1. cubic Fe3TiTe4 [P-43m]: r2SCAN volume 27.2 Å³ per atom
2. hexagonal U3TiSb5 [P6_3/mcm]: PBEsol volume 23.4 Å³ per atom
3. triclinic Zn2MnGa2N5 [P1]: r²SCAN+rVV10 volume 11.2 Å³ per atom
4. monoclinic NiCrSbO6 [C2/m]: r2SCAN volume 10.2 Å³ per atom
5. tetragonal Ta4Ni3P [I4/mcm]: PBE volume 14.6 Å³ per atom
6. rhombohedral Li2TiV3O8 [R-3m]: r2SCAN volume 10.1 Å³ per atom
7. monoclinic RbCr5S8 [C2/m]: r2SCAN volume 19.0 Å³ per atom [experimental value: volume 18.40 Å³/atom (diffraction)]
8. HfAsH [P63/mmc]: PBE volume 13.8 Å³ per atom
9. monoclinic AgPbSbSe3 [Cm]: r²SCAN+rVV10 volume 25.6 Å³ per atom
10. monoclinic Ca5Ti2N6 [Cm]: r2SCAN volume 15.7 Å³ per atom
11. Na2PuF6 [Immm]: r2SCAN volume 13.6 Å³ per atom
12. rhombohedral AgMo6S8 [R-3]: r2SCAN volume 18.3 Å³ per atom
13. tetragonal CsLiZnS2 [I-4m2]: r²SCAN+rVV10 volume 22.6 Å³ per atom
14. trigonal ZnMn4O5 [P3m1]: r²SCAN+U volume 13.1 Å³ per atom
15. double perovskite Ba2MgUO6: r²SCAN+U volume 14.8 Å³ per atom
16. tetragonal TiNbCu [P4/nmm]: r2SCAN volume 15.4 Å³ per atom
17. cubic Mn3As2 [Pn-3m]: r2SCAN volume 20.3 Å³ per atom
18. Cu2B3S2 [I4/m]: PBE volume 16.0 Å³ per atom
19. cubic Fe3Co4Si [Im-3m]: PBE volume 11.3 Å³ per atom
20. cubic NbRe [Pm-3m]: PBE volume 16.4 Å³ per atom
21. monoclinic Fe2AsS3 [Pm]: r2SCAN volume 14.2 Å³ per atom
22. trigonal Th2N2S [P-3m1]: r2SCAN volume 19.4 Å³ per atom
23. ScAs [F-43m]: HSE06 volume 28.4 Å³ per atom [experimental value: ScAs (Fm-3m): volume 20.39 Å³/atom (diffraction)]
24. InPS4 [I-4]: r²SCAN0 volume 24.7 Å³ per atom [experimental value: volume 23.87 Å³/atom (diffraction)]
25. orthorhombic Cs2AgIrO5 [Fmm2]: r2SCAN volume 20.4 Å³ per atom
26. rhombohedral LiAl2NbO6 [R3]: r²SCANh volume 9.4 Å³ per atom
27. tetragonal PbAlF5 [P4/nmm]: r²SCAN+rVV10 volume 11.6 Å³ per atom
28. Ba2PtTiO5 [Pmm2]: HSE06 volume 14.2 Å³ per atom
29. hexagonal KFeSiO4 [P6_3]: PBE volume 16.0 Å³ per atom
30. monoclinic (ClO2)BF4 [Cc]: r²SCAN+rVV10 volume 12.4 Å³ per atom [experimental value: volume 14.11 Å³/atom (diffraction)]
31. trigonal HBO2 [P3_2]: r²SCAN+rVV10 volume 6.6 Å³ per atom [experimental value: HBO2 (P21/c): volume 8.87 Å³/atom (diffraction)]
32. monoclinic LiZnGaSe3 [Cm]: r2SCAN volume 23.1 Å³ per atom